Computed values

orthorhombic sodium hydroxide by GGA-PBE => lowest optical-branch frequency at the BZ center (negative for an imaginary mode) -191.3 1/cm
CrVCN (space group P4/mmm) by GGA-PBEsol => lowest optical-branch frequency at the BZ center (negative for an imaginary mode) 118.5 1/cm
AgBiO$_{2}$ (space group C2/c), on the lattice of NaBiO2 by GGA-PBE => lowest optical-branch frequency at the BZ center (negative for an imaginary mode) 51.90 1/cm
GaAl$_{2}$PAs$_{2}$ (space group P3m1), +2% biaxial strain in the (0001) plane by GGA-PBEsol => lowest optical-branch frequency at the BZ center (negative for an imaginary mode) 62.27 1/cm
ordered Sn$_{0.5}$Si$_{0.5}$O$_{2}$ (space group P$\bar{3}$m1) by MACE-MPA-0 (machine-learned potential) => lowest optical-branch frequency at the BZ center (negative for an imaginary mode) -233.4 1/cm
Ti2Rh5Co2Al5 (space group P4mm) by SevenNet-l3i5 (machine-learned potential) => lowest optical-branch frequency at the BZ center (negative for an imaginary mode) 50.33 1/cm
hexagonal lanthanum chloride, -1.6% biaxial strain in the (0001) plane by GGA-PBEsol => lowest optical-branch frequency at the BZ center (negative for an imaginary mode) 83.35 1/cm, average ε$_{∞}$ 3.986, long-wavelength index of refraction (isotropic average) 1.996, birefringence n$_{∥}$ − n$_{⊥}$ relative to the optic axis 0.085 [measured: unstrained LaCl3 (P63/m): refractive index = 1.9 (at 335 nm, at emission peak wavelength); unstrained LaCl3 (hexagonal, P63/m): electronic permittivity = 3.71 (single crystal, along c, IR reststrahlen reflection fit)]
Ga$_{2}$AlAs$_{2}$Sb (space group Imm2), -1.5% uniaxial strain along [100] by GGA-PBEsol => lowest optical-branch frequency at the BZ center (negative for an imaginary mode) 58.03 1/cm
wurtzite InSb (space group P63mc) by GGA-PBE => lowest optical-branch frequency at the BZ center (negative for an imaginary mode) 29.88 1/cm
ScInN2 (space group R-3m) by SevenNet-0+D3(BJ) (machine-learned potential) => lowest optical-branch frequency at the BZ center (negative for an imaginary mode) 150.0 1/cm
antifluorite lithium sulfide (space group Fm$\bar{3}$m), +2% biaxial strain in the (001) plane by GGA-PBEsol => lowest optical-branch frequency at the BZ center (negative for an imaginary mode) 314.6 1/cm, average ε$_{∞}$ 3.943, long-wavelength index of refraction (isotropic average) 1.986, birefringence n$_{∥}$ − n$_{⊥}$ relative to the optic axis -0.006
AlB2-type vanadium diboride, +1.6% uniaxial strain along [1-100], other dimensions held by PET-OMat-S (machine-learned potential) => lowest optical-branch frequency at the BZ center (negative for an imaginary mode) 437.9 1/cm
Ga4P2AsSb (space group Amm2) by r2SCAN meta-GGA => lowest optical-branch frequency at the BZ center (negative for an imaginary mode) 53.08 1/cm
ZnPdAl$_{2}$ (space group Fm$\bar{3}$m) by revPBE => lowest optical-branch frequency at the BZ center (negative for an imaginary mode) 76.85 1/cm
In6MoO12 (space group R-3) by PET-OMAD-S (machine-learned potential) => lowest optical-branch frequency at the BZ center (negative for an imaginary mode) 65.55 1/cm
CV2 (space group P-3m1), +2.25% biaxial strain in the (0001) plane, other dimensions held by GGA-PBEsol => lowest optical-branch frequency at the BZ center (negative for an imaginary mode) 214.0 1/cm
wurtzite cadmium selenide (space group P6$_{3}$mc), +3% uniaxial strain along [11-20], other dimensions held by MACE-MPA-0+D3(BJ) (machine-learned potential) => lowest optical-branch frequency at the BZ center (negative for an imaginary mode) 32.47 1/cm
AlYO$_{3}$ (space group P3m1) by DFT-LDA => lowest optical-branch frequency at the BZ center (negative for an imaginary mode) 146.8 1/cm, average ε$_{∞}$ 4.112, long-wavelength index of refraction (isotropic average) 2.028, birefringence n$_{∥}$ − n$_{⊥}$ relative to the optic axis -0.079 [measured: AlYO3 (Pnma): size of the birefringence = 0.017 (single crystal, at 589 nm); AlYO3 (orthorhombic distorted perovskite (Pbnm), Pnma): electronic permittivity = 3.677 (single crystal, along a, 300 K, spectroscopic ellipsometry); AlYO3 (perovskite): refractive index = 1.94 (emission peak 347 nm)]
akimotoite (magnesium metasilicate) (space group R$\bar{3}$), -2% uniaxial strain along [0001] by GGA-PBEsol => lowest optical-branch frequency at the BZ center (negative for an imaginary mode) 291.8 1/cm
NiAs-type nickel bismuthide (space group P6$_{3}$/mmc) by GGA-PBEsol => lowest optical-branch frequency at the BZ center (negative for an imaginary mode) 96.79 1/cm
CdZnH2F2 (space group Cmmm) by PET-MAD-S 1.6+D3(BJ) (machine-learned potential) => lowest optical-branch frequency at the BZ center (negative for an imaginary mode) -84.72 1/cm
wurtzite aluminum antimonide, +0.75% biaxial strain in the (0001) plane by DFT-LDA => lowest optical-branch frequency at the BZ center (negative for an imaginary mode) 44.81 1/cm
rutile tin dioxide (space group P4$_{2}$/mnm), -1% uniaxial strain along [001] by DFT-LDA => lowest optical-branch frequency at the BZ center (negative for an imaginary mode) 37.56 1/cm
HfZr$_{2}$SiO$_{8}$ (space group Amm2) by MACE-MPA-0 (machine-learned potential) => lowest optical-branch frequency at the BZ center (negative for an imaginary mode) -60.43 1/cm
Al$_{2}$NP (space group R3m), -0.75% biaxial strain in the (0001) plane by CHGNet 0.3.0 (machine-learned potential) (remark: doubtful: it relaxed to a cell whose proportions differ from the given one's by over 8%) => lowest optical-branch frequency at the BZ center (negative for an imaginary mode) 121.5 1/cm
ordered Cd$_{0.5}$Zn$_{0.5}$Te (space group R3m), -2.4% biaxial strain in the (0001) plane by bond-order (force field) => lowest optical-branch frequency at the BZ center (negative for an imaginary mode) 60.98 1/cm
ordered Cd$_{0.5}$Hg$_{0.5}$Se (space group P3m1), -4.5% biaxial strain in the (11-20) plane by PBE+D3 => lowest optical-branch frequency at the BZ center (negative for an imaginary mode) 18.67 1/cm
Sn$_{2}$Si (space group P3m1) by DFT-LDA => lowest optical-branch frequency at the BZ center (negative for an imaginary mode) 34.80 1/cm
LiPbP (space group P42/mmc) by GGA-PBE => lowest optical-branch frequency at the BZ center (negative for an imaginary mode) -104.1 1/cm
WSiC$_{2}$ (space group R3m) by MACE-MPA-0 (machine-learned potential) => lowest optical-branch frequency at the BZ center (negative for an imaginary mode) 151.5 1/cm
NiFePBr, ultrathin sheet, -1.6% uniaxial strain in its plane, at right angles to a shortest lattice vector by PET-OMat-S (machine-learned potential) => lowest optical-branch frequency at the BZ center (negative for an imaginary mode) 88.27 1/cm
In2GaP3 (space group P3m1) by PET-OMat-S (machine-learned potential) => lowest optical-branch frequency at the BZ center (negative for an imaginary mode) 49.50 1/cm